Simulation summary

hybrid DFT (HSE06) gives monoclinic S8SnTi2Zr [P2/m, No. 10] (on the lattice of Hf2ZrSnS8) a computed band-gap energy of 0.86 eV.
hybrid DFT (HSE06) gives Y3IrAl3SnGe [P-6] (+1.5% uniaxial strain along [11-20], other dimensions held) a computed band-gap energy of 0.00 eV.
mTASK predicts that tetragonal Br2CsNa [P4/nmm, No. 129] (+1.5% biaxial strain in the (001) plane) has a computed band-gap energy of 8.51 eV.
rSCAN predicts that trigonal magnesium metaphosphate [P-31m, No. 162] has a computed band-gap energy of 7.10 eV.
PBEsol+DMFT gives trigonal CoMoNb [P3m1, No. 156] a computed band-gap energy of 0.00 eV.
hybrid DFT (HSE06) predicts that Nb4GaS8 [F-43m] (at 2 GPa) has a computed band-gap energy of 0.00 eV. In experiments on Nb4GaS8 (cubic lacunar spinel, F-43m) at ambient pressure, the band gap is 0.13 eV (single crystal, 300 K, infrared reflectivity).
LC-ωPBE gives triclinic C3H7NO2 [P-1, No. 2] a computed band-gap energy of 13.01 eV.
PBEsol+DMFT predicts that hexagonal MoP2V [P-6m2, No. 187] has a computed band-gap energy of 0.00 eV.
hybrid DFT (HSE06) gives cubic CuInIrTi [F-43m, No. 216] (+1.6% biaxial strain in the (111) plane) a computed band-gap energy of 0.00 eV.
hybrid DFT (HSE06) gives Ba3Cu2O5 [Immm] a computed band-gap energy of 0.00 eV.
LC-ωPBE gives monoclinic S5Sb8SeTe6 [Pm, No. 6] a computed band-gap energy of 3.83 eV.
BEEF-vdW gives monoclinic iron monostannide [C2/m, No. 12] (spins alternating (010) planes) a computed band-gap energy of 0.00 eV. Measurements on FeSn (P6/mmm) find a band gap of 0 eV (metallic, no gap).
DFT (LDA) gives tetragonal GaTi3 [I4/mmm, No. 139] (+3% biaxial strain in the (001) plane) a computed band-gap energy of 0.00 eV.
hybrid DFT (HSE06) predicts that Cs2Cu2ZrTe4 [C222] has a computed band-gap energy of 1.60 eV.
hybrid DFT (HSE06) gives MgGeO3 [R3] (R3 order with 88% unlike pairs) a computed band-gap energy of 4.68 eV. In experiments on MgGeO3 (Pbca), the optical gap is 5.68 eV (polycrystal, 295 K, diffuse reflectance).
AM05 predicts that monoclinic AsNb2P [Cm, No. 8] (-1.5% uniaxial strain along [001]) has a computed band-gap energy of 0.00 eV.